Q: What does PBEsol give for thortveitite (Sc2Si2O7) [C2/m]?
A: The formation energy from the elements is -3.25 eV/atom.

Q: What does LDA give for monoclinic ordered GeS0.25Se0.75 [Cc, monoclinic] (remark: doubtful: it includes the strain energy of another functional's geometry)?
A: The formation energy from the elements is -0.24 eV/atom.

Q: What does PBE give for hexagonal Cu4 Ni1 Sn1 [P63mc, hexagonal]?
A: The formation energy from the elements is 0.08 eV/atom.

Q: What does rev-vdW-DF2 give for 1T-FeCl2 (C2/m starting geometry)?
A: The formation energy from the elements is -0.84 eV/atom.
In experiments on FeCl2 (R-3m), the formation enthalpy is -341.8 kJ/mol (298 K, review of thermochemical data).

Task: estimate the r2SCAN result for rhombohedral ordered Hf0.4Zr0.6O2 [R-3m, rhombohedral] (remark: doubtful: it includes the strain energy of another functional's geometry).
Answer: formation energy from the elements -3.78 eV/atom

Task: estimate the r2SCAN result for orthorhombic Ge1 Si1 Te8 Zr2 [Pmmm, orthorhombic].
Answer: formation energy from the elements -0.30 eV/atom

Task: estimate the PW91 result for tetragonal Na1 Sn2 [I4/mmm, tetragonal].
Answer: formation energy from the elements -0.12 eV/atom
As measured, Na1 Sn2 (phase not stated) has a formation enthalpy of -20 kcal/mol (298 K).

Task: estimate the LDA result for orthorhombic Cl2 Co1 N2 Ni1 [Amm2, orthorhombic] (remark: not the ground state; doubtful: it includes the strain energy of another functional's geometry).
Answer: formation energy from the elements 0.09 eV/atom